DFT results

Formula; Symmetry; Case; expt.; Functional; Remark; Result
tetragonal CaZn2GaSi; I-4m2, #119; same cell size and shape as CaZn2AlSi; -; DFT (PBEsol); -; c-axis resistivity–mean free path product 96.73 10⁻¹⁶ Ω m²
Ba2Zn4Bi3P; C222; +1.5% biaxial strain in the (001) plane; -; hybrid DFT (HSE06); -; calculated energy band gap 0.00 eV
monoclinic BaAsPN4; Cc, #9; -; -; SCAN; doubtful: it includes the strain energy of another functional's geometry; E_form -0.59 eV/atom
HgZn4Te5; I-4; -; -; DFT (r2SCAN); -; E_form -0.49 eV/atom
tetragonal ordered Ge0.75Sn0.25Te; I-42m, #121; -; -; DFT (PBEsol); -; volume per atom 28.9 A^3/atom
tetragonal BaCdIn3; I4mm, #107; -; -; DFT (r2SCAN); -; "electronic density of states near the Fermi level (within about 0.2 eV) 0.361 states/eV per atom; intraband plasma frequency ω_p (isotropic average) 4.821 eV; ab-plane unscreened plasma frequency 5.343 eV; Drude plasma frequency for light polarized along c 3.553 eV; orientation-averaged ρλ product 18.43 10⁻¹⁶ Ω m²; in-plane ρλ product 15.65 10⁻¹⁶ Ω m²"
BaB2C2; I4/mcm; -; -; DFT (r2SCAN); -; "mass density 4.568 g/cc; mean nearest-neighbour distance 1.850 Å; cell parameter a 5.424 Å; c-axis lattice parameter 9.042 Å; avg. NN distance at the Ba site (16 neighbors) 3.065 Å"
rhombohedral Na4SrP2; R-3m, #166; -; -; DFT (PBEsol); -; volume per atom 23.4 A^3/atom
gamma-InSe; R3m; +3.38% shear strain between [1-100] and [11-20]; -; vdW-DF2; -; "strain-induced change in total energy 2.108 meV atom⁻¹; σ_shear 0.588 GPa"
rhombohedral NiPtO3; R-3, #148; -; -; CHGNet 0.3.0 (machine-learned potential); without LO-TO splitting; highest phonon wavenumber at q = 0 (without LO–TO splitting) 475 cm-1
RuO2; P42/mnm; -; a = 4.51, c = 3.11 Å (tetragonal), density 6.97 g/cm³ (rutile); DFT (r2SCAN); -; "cell parameter a 4.479 Å; c-axis lattice parameter 3.108 Å; mass density 7.088 g/cc; mean nearest-neighbour distance 1.934 Å; mean interatomic distance between ruthenium and its 6 nearest neighbouring atoms 1.967 Å"
rhombohedral YOI; R-3m, #166; -; -; r2SCAN+D3(BJ); -; volume per atom 23.5 A^3/atom
cubic ZrIrCoAl; F-43m, #216; -; -; hybrid DFT (HSE06); -; "second-order elastic constant C44 109.1 GPa; largest local spin magnetic moment μ_spin 1.614 μ_B; isotropic Poisson ratio (VRH) 0.284; longitudinal wave velocity of the polycrystalline aggregate 5.486 km s⁻¹; transverse sound velocity v_t of the polycrystalline aggregate 3.011 km s⁻¹; Debye temperature from elastic wave velocities 403.4 K"
hexagonal Mg3Y3AgSi2; P-62m, #189; -; -; DFT (r2SCAN); -; volume per atom 21.9 A^3/atom
tetragonal ordered Hf0.25Zr0.5Ti0.25O2; I-42m, #121; -; -; DFT (PBEsol); -; lowest zone-center optical phonon frequency (negative if imaginary) 100.8 cm-1
MoPd4; R-3m; -; -; hybrid DFT (HSE06); -; volume per atom 14.9 A^3/atom
M'-LuTaO4; P2/c; +1.2% biaxial strain in the (100) plane; -; hybrid DFT (HSE06); -; calculated energy band gap 5.85 eV
orthorhombic TiNi5; Cmmm, #65; uniaxial [001] strain of -1%; -; DFT (PBEsol); -; calculated energy band gap 0.00 eV
rhombohedral CaFCl; R-3m, #166; -; CaFCl (P4/nmm): volume 17.23 Å³/atom (diffraction); r2SCAN+D3(BJ); -; volume per atom 20.2 A^3/atom
cubic Mo3As; Pm-3n, #223; same cell size and shape as Nb3As; -; DFT (PBEsol); doubtful; electronic density of states near the Fermi level (within about 0.2 eV) 0.793 states/eV per atom
VCrW; Fmm2; -; -; SevenNet-0 (machine-learned potential); -; "maximum zone-centre phonon frequency ω_max of the modelled cell 226.0 cm-1; formation energy referenced to the I4/mmm phases of V2W and Cr2W -39.80 meV atom⁻¹"
wolframite-type NiMoO4; -; -; NiMoO4 (C2/m): ordered moment 1.45 μB (for Ni, 1.5 K, neutron powder diffraction); optB88-vdW; not the ground state; largest local spin magnetic moment μ_spin 1.519 μ_B
rhombohedral Sn2O3; R-3, #148; -; -; r2SCAN+rVV10; -; "cell parameter a 5.314 Å; c-axis lattice parameter 20.60 Å; mass density 5.644 g/cc; mean nearest-neighbour distance 2.079 Å; shortest Sn–neighbor distance in the first coordination shell 2.063 Å; longest center-to-vertex distance in the Sn coordination polyhedron 2.143 Å"
MgCd4Se5; R3m; -; -; PET-OMAD-S (machine-learned potential); -; lowest zone-center optical phonon frequency (negative if imaginary) 23.05 cm-1
HfMoGe2; R-3m; -; -; TPSS; -; volume per atom 18.1 A^3/atom
Cd2SnGeP4; I-4; -; -; optB88-vdW; -; hole eff. mass (directional harmonic avg.) 0.131 mₑ
SrAg2PbS4; I-42m; +0.75% uniaxial strain along [100]; -; TM; -; electronic density of states near the Fermi level (within about 0.2 eV) 0.569 states/eV per atom
Y3ScP4; Pm-3m; -; -; DFT (PBEsol); -; "transverse sound velocity v_t of the polycrystalline aggregate 3.833 km s⁻¹; Debye temperature from elastic wave velocities 457.3 K"
tetragonal La2BiO2; I4/mmm, #139; -; -; v2-sregTM; -; electronic density of states near the Fermi level (within about 0.2 eV) 0.160 states/eV per atom
trigonal LaHgO6I; P312, #149; -; -; MACE-MPA-0 (machine-learned potential); -; E_form -1.40 eV/atom
orthorhombic Ag2HgSiTeSe3; Pmn2_1, #31; -; -; MACE-MPA-0 (machine-learned potential); -; "shear modulus (VRH average) 11.71 GPa; Young's modulus (Voigt–Reuss–Hill average) 31.89 GPa; maximum zone-centre phonon frequency ω_max of the modelled cell 369.1 cm-1; formation energy referenced to the Pmn21 phases of Ag2HgSiTe4 and Ag2HgSiSe4 11.96 meV atom⁻¹; isotropic Poisson ratio (VRH) 0.361; longitudinal wave velocity of the polycrystalline aggregate 3.014 km s⁻¹"
orthorhombic MgScZr2; Pmm2, #25; -; -; SevenNet-l3i5 (machine-learned potential); -; "shear modulus (VRH average) 17.91 GPa; Young's modulus (Voigt–Reuss–Hill average) 48.41 GPa; isotropic Poisson ratio (VRH) 0.352; longitudinal wave velocity of the polycrystalline aggregate 4.179 km s⁻¹; transverse sound velocity v_t of the polycrystalline aggregate 1.999 km s⁻¹; Debye temperature from elastic wave velocities 234.3 K"